crystal, symmetry, case, lab value, functional, remark, result
NaCu(SO4)F, C2/c, -, -, r2SCAN+U, -, largest atomic moment 0.77 μB; magnetisation 0.00 T; lead of parallel spins over the best other order -16 meV per magnetic atom
Li2Si, R-3m, -, Li2Si (C2/m): density = 1.364 g/cm³, r2SCAN+rVV10, -, density 1.39 g/cm³; energy above competing phases 39 meV/atom; cohesive energy 2.92 eV/atom; states at Fermi level 0.17 per eV per atom
La6SbI8, R-3, -, -, r2SCAN+rVV10, -, density 5.63 g/cm³; energy above competing phases 38 meV/atom; cohesive energy 4.14 eV/atom; states at Fermi level 0.52 per eV per atom
NiNbB, Cmcm, -, volume = 11.41 Å³/atom (diffraction), DFT (r2SCAN), -, volume 11.1 Å³ per atom
AuCu3-type Sn3Y, Pm-3m, (211) face, -, DFT (r2SCAN), -, surface energy 0.53 J/m²
L12 CoNi3, Pm-3m, -, "CoNi3 (alloy, Fm-3m): ordered moment = 1.9 μB (for Co, neutron diffuse scattering), saturation moment per atom = 0.9625 μB (magnetic induction)", DFT (r2SCAN), -, largest atomic moment 2.08 μB; magnetisation 1.14 T; size of the spin polarisation at Fermi level 80 %; lead of parallel spins over the best other order 70 meV per magnetic atom
Sn2RuLu2, Pbam, -, -, DFT (r2SCAN), -, density 10.11 g/cm³; energy above competing phases 77 meV/atom; cohesive energy 4.89 eV/atom; states at Fermi level 0.41 per eV per atom
La4ON2, R-3m, -, -, r2SCAN+rVV10, the magnetic order is undecided, largest atomic moment 0.10 μB; magnetisation 0.07 T; size of the spin polarisation at Fermi level 25 %
CrB-type TaB, -, -, -, r2SCAN+rVV10, -, shear modulus 233 GPa; Young's modulus 556 GPa
melilite-type ZnCa2Ge2O7, -, -, -, DFT (r2SCAN), -, "electronic permittivity 3.13; lowest optical vibration at Γ -71 cm⁻¹; highest vibration at Γ, with the longitudinal shift 868 cm⁻¹"
Ta2HfGeC2, P63/mmc, (20-23) face, -, DFT (r2SCAN), -, surface energy 2.18 J/m²
β-Zn2V2O7, C2/m, -, -, DFT-PBEsol, -, formation energy -2.05 eV per atom